Calculations on VFe5Sn2Ge2 (Cm) with DFT (PBE) yield a density of 7.832 g/cm³, a mean nearest-neighbor separation of 2.546 angstrom, a length of lattice vector a of 9.017 angstrom, a cell parameter along the b axis of 5.211 angstrom, a cell length c of 7.051 angstrom and a β (conventional cell) of 114.2 deg. With DFT (PBEsol), we obtain for AlGa4P3As2 (R3m) a density of 4.306 g/cm³, a mean nearest-neighbor separation of 2.374 angstrom, a length of lattice vector a of 3.911 angstrom, a cell length c of 47.92 angstrom and a mean bond length between the Al site and its 4 nearest neighbours of 2.400 angstrom. Calculations on TiSi3C4 (P3m1) with DFT (PBEsol) yield a density of 3.408 g/cm³, a mean nearest-neighbor separation of 1.901 angstrom, a length of lattice vector a of 3.135 angstrom, a cell length c of 10.31 angstrom and a mean bond length between the Ti site and its 4 nearest neighbours of 1.992 angstrom. With r2SCAN meta-GGA, we obtain for ZrNb3C2N2 (P-3m1) (P-3m1 atomic arrangement with 25% mixed pairs) a density of 7.766 g/cm³, a mean nearest-neighbor separation of 2.226 angstrom, a length of lattice vector a of 3.085 angstrom and a cell length c of 21.90 angstrom. Calculations on Ba3La2Bi3 (P-4m2) with DFT (PBE) yield a density of 6.576 g/cm³, a mean nearest-neighbor separation of 3.508 angstrom, a length of lattice vector a of 4.866 angstrom, a cell length c of 14.04 angstrom and a mean distance between the La site and its first-shell neighbors of 3.456 angstrom. Calculations on CoPtAl2 (P4/mmm) with DFT (PBE) yield a density of 9.651 g/cm³, a mean nearest-neighbor separation of 2.601 angstrom, a length of lattice vector a of 3.974 angstrom, a cell length c of 3.356 angstrom and a mean bond length between the Pt site and its 8 nearest neighbours of 2.601 angstrom. With DFT (PBEsol), we obtain for GaScO3 (R3c) a density of 5.087 g/cm³, a mean nearest-neighbor separation of 1.960 angstrom, a length of lattice vector a of 5.172 angstrom, a cell length c of 13.75 angstrom and a mean bond length between the Sc site and its 6 nearest neighbours of 2.114 angstrom. Calculations on ZrCd2 (P63/mmc) with DFT (PBEsol) yield a density of 8.528 g/cm³, a mean nearest-neighbor separation of 2.908 angstrom, a length of lattice vector a of 5.632 angstrom, a cell length c of 8.960 angstrom and a mean bond length between the Zr site and its 16 nearest neighbours of 3.306 angstrom. Calculations on WTiO4 (P21/c) with DFT (PBE) yield a density of 7.336 g/cm³, a mean nearest-neighbor separation of 1.990 angstrom, a length of lattice vector a of 5.616 angstrom, a cell parameter along the b axis of 4.799 angstrom, a cell length c of 5.631 angstrom and a β (conventional cell) of 118.1 deg. With DFT (PBE), we obtain for lead selenide (PbSe) (F-43m) a density of 5.784 g/cm³, a mean nearest-neighbor separation of 2.988 angstrom, a length of lattice vector a of 6.901 angstrom and a mean bond length between the Pb site and its 4 nearest neighbours of 2.988 angstrom. When PbSe (clausthalite, Fm-3m) is measured, the density is 8.1 g/cm³ (288 K). With DFT (PBEsol), we obtain for L12 Ni3Ge a density of 9.422 g/cm³, a mean nearest-neighbor separation of 2.493 angstrom, a length of lattice vector a of 3.526 angstrom and a mean bond length between the Ge site and its 12 nearest neighbours of 2.493 angstrom. In experiments on it, a = 3.574 Å (polycrystal, powder X-ray diffraction). With DFT (PBEsol), we obtain for In2Ga3P5 (C2) a density of 4.470 g/cm³, a mean nearest-neighbor separation of 2.394 angstrom, a length of lattice vector a of 12.50 angstrom, a cell parameter along the b axis of 5.615 angstrom, a cell length c of 8.846 angstrom and a β (conventional cell) of 134.7 deg. Calculations on HfSnS4 (P-4m2) with DFT (PBEsol) yield a density of 5.641 g/cm³, a mean nearest-neighbor separation of 2.500 angstrom, a length of lattice vector a of 4.327 angstrom, a cell length c of 6.689 angstrom and a mean bond length between the Sn site and its 4 nearest neighbours of 2.540 angstrom. With DFT (PBE), we obtain for Hf6BSn2 (P-62m) a density of 12.10 g/cm³, a mean nearest-neighbor separation of 2.758 angstrom, a length of lattice vector a of 7.585 angstrom, a cell length c of 3.635 angstrom and a mean distance between the Hf site and its first-shell neighbors of 2.946 angstrom. Calculations on β-tungsten carbide (-0.5% (110) biaxial strain) with DFT (PBEsol) yield a density of 15.94 g/cm³, a mean nearest-neighbor separation of 2.162 angstrom, a minimum distance from W to its nearest neighbors of 2.162 angstrom, a longest W–neighbour distance in the first coordination sphere of 2.172 angstrom and a strain perpendicular to the (110) plane of 0.469 %. In the lab, unstrained WC (hexagonal, P-6m2) shows a density of 15.72 g/cm³. Calculations on SnSrHf2O6 (Pmm2) with DFT (PBE) yield a density of 7.551 g/cm³, a mean nearest-neighbor separation of 2.145 angstrom, a length of lattice vector a of 4.119 angstrom, a cell parameter along the b axis of 8.305 angstrom and a mean bond length between the Sn site and its 12 nearest neighbours of 2.964 angstrom.